Task: estimate the LDA result for α-PbO (space group P4/nmm, #129) (uniaxial [001] strain of +1.5%).
Answer: elastic strain energy 0.241 meV/atom and uniaxial stress (+ tensile, − compressive) 0.267 GPa

Task: estimate the HSE06 result for Na2Tl3Br5 (space group C2/m, #12).
Answer: calculated smallest direct gap 3.576 eV

Q: What does DD-r2SCANH give for Cd3ZnS3Te (space group Pm, #6) ((010) in-plane biaxial strain of +1%)?
A: The calculated E_g is 2.05 eV.

Task: estimate the PBEsol result for La2ScAu (space group P4mm).
Answer: mass per unit volume 8.164 g/cm3, average nearest-neighbour interatomic distance 3.101 angstrom, unit-cell parameter a 3.554 angstrom, cell length c 8.367 angstrom and average Au-site bond length (4 nearest neighbors) 2.834 angstrom

Q: What does LDA give for In2Te5 (space group C2/m) (+2.25% uniaxial strain along [010])?
A: The elastic strain energy is 2.361 meV/atom and the uniaxial stress (+ tensile, − compressive) is 1.044 GPa.

Q: What does PET-OMat-S (machine-learned potential) give for BeO (space group Pm-3n, #223) (at 10 GPa)?
A: The lowest ω_opt(Γ) (< 0 if imaginary) is 322.9 cm-1, the isotropic average of the lattice thermal conductivity tensor at 300 K is 72.91 W m⁻¹ K⁻¹ and the orientation-averaged phonon thermal conductivity at 300 K for isotopically pure material is 73.12 W m⁻¹ K⁻¹.
As measured, BeO (P63mc) at ambient pressure has a thermal conductivity of 270 W/(m K) (substrate ceramic).

Task: estimate the PBEsol result for Mg3GeO (space group Pm-3m, #221).
Answer: volume per atom 14.9 Å³ per atom

Task: estimate the LDA result for HfNi2Si2 (space group I4/mmm, #139) (at 10 GPa).
Answer: electronic density of states near the Fermi level (within about 0.2 eV) 0.506 states/eV per atom

Task: estimate the vdW-DF2 result for Sc3H2FBr3I3 (space group Cm, #8).
Answer: ScHBrI–ScFBrI mixing energy (R3m endmembers as reference) -2.255 meV/atom

Task: estimate the r2SCANh result for Al3B2As5 (space group Imm2, #44).
Answer: calculated E_g 1.38 eV

Task: estimate the r2SCAN result for Cu5Sn (space group C2/m).
Answer: mass per unit volume 9.188 g/cm3, average nearest-neighbour interatomic distance 2.595 angstrom, unit-cell parameter a 4.587 angstrom, b 8.003 angstrom, cell length c 4.544 angstrom and lattice angle β of the conventional cell 109.0 deg

Q: What does WC give for In2BiSb (space group P4mm, #99)?
A: The electronic density of states near the Fermi level (within about 0.4 eV) is 0.357 states/eV per atom.

Task: estimate the r2SCAN result for MgIrP (space group P-6m2, #187).
Answer: electronic density of states near the Fermi level (within about 0.2 eV) 0.428 states/eV per atom, ħω_p (directional average) 6.968 eV, unscreened plasma energy in the basal plane 7.896 eV, free-carrier plasma energy in the c direction 4.581 eV, direction-averaged ρλ 9.247 10⁻¹⁶ Ω m² and basal-plane ρλ 7.645 10⁻¹⁶ Ω m²

Q: What does PBEsol give for Nb2Cr3Mo (space group R-3m, #166)?
A: The electronic density of states near the Fermi level (within about 0.4 eV) is 1.155 states/eV per atom, the Voigt–Reuss–Hill shear modulus is 55.09 GPa, the modulus of elasticity (Hill average) is 153.6 GPa, the highest Γ-point phonon frequency of the simulation cell is 402.3 cm-1, the NbCr2–NbMo2 mixing energy (Fd-3m endmembers as reference) is 23.98 meV/atom and the ν (Hill average) is 0.394.

Q: What does PBEsol+DMFT give for Ta2Mo (space group P4/mmm, #123)?
A: The largest persistent d-electron local moment in the paramagnet is 0.097 μB, the maximum equal-time d-shell moment is 1.723 μB and the quasiparticle mass enhancement 1/Z is 1.037.

Task: estimate the PBEsol result for Ca2MgS3 (space group P-3m1, #164).
Answer: E_f -1.96 eV/atom

Task: estimate the PET-MAD-S 1.6 (machine-learned potential) result for SrAg2Au2 (space group I4/mmm, #139).
Answer: E_f -0.40 eV/atom

Task: estimate the r2SCAN result for YTlSTe (space group R3m, #160).
Answer: E_f -1.47 eV/atom

Q: What does OFR2 give for Nb2TiSiC4 (space group P3m1, #156)?
A: The E_f is -0.11 eV/atom.

Q: What does r2SCAN+rVV10 give for Ni3Sn (space group P63/mmc) (-1.6% biaxial strain in the (10-10) plane)?
A: The volume per atom is 12.2 Å³ per atom.
Experimentally, unstrained Ni3Sn (P63/mmc) has a volume of 12.89 Å³/atom (diffraction).

Task: estimate the BEEF-vdW result for Ca2CdTe2S (space group Immm, #71) (remark: without LO-TO splitting).
Answer: highest phonon wavenumber at q = 0 (without LO–TO splitting) 221 cm-1

Task: estimate the PBEsol result for Li2SnS3 (space group Imm2, #44).
Answer: bulk modulus B 34 GPa

Q: What does WC give for SrGa2Ge2 (space group P-3m1, #164)?
A: The volume per atom is 23.1 Å³ per atom.

Q: What does PET-OMat-S+D3(BJ) (machine-learned potential) give for Sc4N2O3 (space group C2/m)?
A: The volume per atom is 12.4 Å³ per atom.